When monoclinic V$_6$GaAl$_5$ (C2/m, no. 12) is calculated with PET-OMAD-S (machine-learned potential) (remark: doubtful: it relaxed to a cell whose proportions differ from the given one's by over 8%), the lowest optical phonon frequency at Γ (imaginary shown as negative) is 124.8 cm^-1.

When monoclinic BeGa$_2$O$_4$ (P2$_1$/m, no. 11) (biaxially strained by +2.4% in the (001) plane) is calculated with PBE, the lowest optical phonon frequency at Γ (imaginary shown as negative) is 78.87 cm^-1.

When rhombohedral Ga$_3$LuO$_6$ (R3, no. 146) is calculated with MACE-MPA-0 (machine-learned potential), the lowest optical phonon frequency at Γ (imaginary shown as negative) is 127.8 cm^-1.

When orthorhombic Re$_2$AlB$_2$ (Cmmm, no. 65) is calculated with SevenNet-l3i5 (machine-learned potential), the lowest optical phonon frequency at Γ (imaginary shown as negative) is 70.29 cm^-1.

We ran PBE on orthorhombic In$_5$PS$_4$Cl$_2$ (Amm2, no. 38) and found that its lowest optical phonon frequency at Γ (imaginary shown as negative) is -37.23 cm^-1.

We ran PET-OMat-S (machine-learned potential) on monoclinic PbGeSi$_4$N$_8$ (Pm, no. 6) and found that its lowest optical phonon frequency at Γ (imaginary shown as negative) is 58.93 cm^-1.

We ran AM05 on tetragonal Hg$_3$ZnTe$_4$ (P$\bar{4}$m2, no. 115) and found that its lowest optical phonon frequency at Γ (imaginary shown as negative) is 24.74 cm^-1.

We ran PET-OMAD-S (machine-learned potential) on Ta4WMoC6 (P3m1) and found that its lowest optical phonon frequency at Γ (imaginary shown as negative) is -55.86 cm^-1.

When La2Si2O7 (Fd-3m) (-2.4% uniaxial strain along [001]) is calculated with MACE-MPA-0+D3(BJ) (machine-learned potential), the lowest optical phonon frequency at Γ (imaginary shown as negative) is 49.35 cm^-1.

We ran GFN1-xTB (tight binding) on a sheet of ZrSe2 (+1.5% uniaxial strain in its plane, at right angles to a shortest lattice vector) and found that its lowest optical phonon frequency at Γ (imaginary shown as negative) is 106.7 cm^-1.

When rhombohedral ScBi$_2$InO$_6$ (R$\bar{3}$, no. 148) is calculated with PBEsol, the lowest optical phonon frequency at Γ (imaginary shown as negative) is 94.80 cm^-1, the ⟨ε$_∞$⟩ is 5.750, the long-wavelength index of refraction (isotropic average) is 2.398 and the birefringence Δn (n$_e$ − n$_o$) is -0.291.

When La2PdPtSi4 (Amm2) is calculated with MACE-MPA-0 (machine-learned potential), the lowest optical phonon frequency at Γ (imaginary shown as negative) is 40.37 cm^-1.

When monoclinic HfNb$_3$O$_8$ (C2/m, no. 12) is calculated with PET-OMat-S (machine-learned potential), the lowest optical phonon frequency at Γ (imaginary shown as negative) is -184.0 cm^-1.

When rhombohedral Al$_2$AsSb (R3m, no. 160) is calculated with revPBE+D3(BJ), the lowest optical phonon frequency at Γ (imaginary shown as negative) is 57.04 cm^-1.

When wurtzite AlSb (P63mc) (+2.4% biaxial strain in the (0001) plane, other dimensions held) is calculated with PBE, the lowest optical phonon frequency at Γ (imaginary shown as negative) is 49.10 cm^-1.

We ran PET-OMat-S (machine-learned potential) on PdAs2 (Pa-3) and found that its lowest optical phonon frequency at Γ (imaginary shown as negative) is 92.99 cm^-1.

We ran PET-OMat-S (machine-learned potential) on Sr2RuBiO6 (Fm-3m) (remark: not the ground state) and found that its lowest optical phonon frequency at Γ (imaginary shown as negative) is -183.8 cm^-1.

When hexagonal Ta$_2$Nb$_3$N$_5$ (P$\bar{6}$m2, no. 187) (biaxially strained by -0.75% in the (0001) plane) is calculated with r²SCAN, the lowest optical phonon frequency at Γ (imaginary shown as negative) is 93.19 cm^-1.

When a sheet of BN (uniaxial strain ε$_{xx}$ = -2.4%, x ∥ shortest lattice vector) is calculated with Tersoff (force field), the lowest optical phonon frequency at Γ (imaginary shown as negative) is 874.3 cm^-1.

We ran PBEsol on tetragonal Na$_2$SnPbI$_6$ (P4/mmm, no. 123) (pressure: 1.5 GPa) and found that its lowest optical phonon frequency at Γ (imaginary shown as negative) is -84.55 cm^-1.

When orthorhombic MnZr$_2$MoB$_8$ (Pmmm, no. 47) is calculated with PET-OMat-S (machine-learned potential), the lowest optical phonon frequency at Γ (imaginary shown as negative) is 138.8 cm^-1.

We ran PBE on trigonal Ti$_3$CN$_2$ (P$\bar{3}$m1, no. 164) (biaxially strained by +1.5% in the (0001) plane) and found that its lowest optical phonon frequency at Γ (imaginary shown as negative) is 156.6 cm^-1.

We ran GFN1-xTB (tight binding) on anatase (TiO$_2$) (biaxially strained by +2% in the (001) plane) and found that its lowest optical phonon frequency at Γ (imaginary shown as negative) is -97.88 cm^-1.

We ran PET-OMat-S (machine-learned potential) on trigonal SnHf$_3$C$_2$Ge$_2$ (P3m1, no. 156) and found that its lowest optical phonon frequency at Γ (imaginary shown as negative) is -25.99 cm^-1.

When delta′-NbN (P63/mmc) (+2% uniaxial strain along [0001], other dimensions held) is calculated with PBE, the lowest optical phonon frequency at Γ (imaginary shown as negative) is 162.9 cm^-1.

When tetragonal NbZrO$_4$ (P$\bar{4}$m2, no. 115) is calculated with MACE-MPA-0 (machine-learned potential), the lowest optical phonon frequency at Γ (imaginary shown as negative) is 39.63 cm^-1.

When SnGeSb4S8 (Cm) is calculated with SevenNet-0 (machine-learned potential), the lowest optical phonon frequency at Γ (imaginary shown as negative) is -147.2 cm^-1.

We ran PET-MAD-S 1.6 (machine-learned potential) on monoclinic Sn$_2$Ge$_2$STe$_3$ (Cm, no. 8) and found that its lowest optical phonon frequency at Γ (imaginary shown as negative) is 43.77 cm^-1.

We ran MACE-MPA-0 (machine-learned potential) on tetragonal PtCu$_2$ (I4/mmm, no. 139) (remark: doubtful: it relaxed to a cell whose proportions differ from the given one's by over 8%) and found that its lowest optical phonon frequency at Γ (imaginary shown as negative) is 121.4 cm^-1.

When chalcopyrite LiInS$_2$ is calculated with PBE, the lowest optical phonon frequency at Γ (imaginary shown as negative) is 85.60 cm^-1, the ⟨ε$_∞$⟩ is 4.978, the long-wavelength index of refraction (isotropic average) is 2.231 and the birefringence Δn (n$_e$ − n$_o$) is 0.074. When LiInS2 (Pna21) is measured, the refractive index is 2.2413 (at 532 nm, least principal value, 293 K).

When orthorhombic Y$_2$Sc$_3$In$_2$N$_7$ (Imm2, no. 44) is calculated with PET-MAD-S 1.6+D3(BJ) (machine-learned potential), the lowest optical phonon frequency at Γ (imaginary shown as negative) is 92.87 cm^-1.

When AgAlSSe (R3m) (+3% biaxial strain in the (0001) plane, other dimensions held) is calculated with r²SCAN+D3(BJ), the lowest optical phonon frequency at Γ (imaginary shown as negative) is 49.16 cm^-1.